LiCaP3O9 (P-1): calculated and measured properties

Volume
- expt.: 11.76 Å³/atom (296 K, diffraction)
- calculated, r²SCAN+rVV10: 11.57 Å³/atom
- calculated, r2SCAN: 11.85 Å³/atom